Calculated properties

r²SCAN+rVV10 predicts that a (10-11)-oriented hexagonal K₃Sb surface has a surface energy of 0.31 J m-2. DFT (r2SCAN) predicts that (2Cl + 1O)/Si(001) in geometry 24084d has an energy difference ΔE with respect to the starting configuration of -0.79 eV. DFT (r2SCAN) predicts that Y₂TeS₂ (Immm, #71) has a mass density of 4.05 g cm⁻³, an E_hull (compound itself excluded from the hull) of 0 meV atom⁻¹ and an energy of cohesion of 5.45 eV/atom. DFT (r2SCAN) gives a (113)-oriented LaPt₂Sn₂ surface (P4/nmm, #129) a surface energy of 1.04 J m-2. r²SCAN+rVV10 predicts that a (0001)-oriented CsAs₄O₆I surface (P6/mmm, #191) has an IE (semilocal DFT) of 6.31 eV and a semilocal electron affinity χ = E_vac − EC of 3.40 eV. r²SCAN+rVV10 predicts that Sc₄C₂PI (R-3m, #166) has a magnetization M of 0.00 Bohr magnetons per atom. DFT (r2SCAN) gives NaOH (Pnma) a ΔHf of -1.44 eV/atom. Measurements on NaOH (Cmcm) find a formation enthalpy of -1.48 eV/atom (298 K). DFT (r2SCAN) predicts that Sc2Rh3Si5 (C2/c) has a ΔHf of -0.92 eV/atom. r²SCAN+rVV10 predicts that CaLa₂Pt₂ (Cmmm, #65) has a magnetization M of 0.00 Bohr magnetons per atom. DFT (r2SCAN) gives Na₂Sn₂O₃ (Pmc2₁, #26) a ΔHf of -1.50 eV/atom. r²SCAN+rVV10 gives a (100)-oriented Yb₂Pd₂Cd surface (P4/mbm, #127) a surface energy of 1.29 J m-2. r²SCAN+rVV10 predicts that Zr(HPO3)2 (P-3m1) has a V/N of 12.3 Å³/atom. As measured, Zr(HPO3)2 (P-3m1) has a volume of 12.89 Å³/atom (diffraction). DFT (r2SCAN) predicts that Sm₄N₂Se₃ (C2/m, #12) (remark: 4f levels left out) has a calculated band gap of 1.59 eV. LDA (charged gate) gives electron-doped H/Si₄/H (n2D = 4.5×10¹² cm⁻²) a bandgap Stark shift of -26 meV, a voltage on the gate of 0.827 V and a capacitance-equivalent thickness t_CET of 1.84 nm. DFT (r2SCAN) gives NaGaF4 (C2/m) a V/N of 14.8 Å³/atom. r²SCAN+rVV10 gives YSbI (C2/m, #12) a barrier height for layer gliding of 1.16 meV Å⁻² and an interlayer sliding barrier (at the harder gap if there are two) of 1.16 meV Å⁻².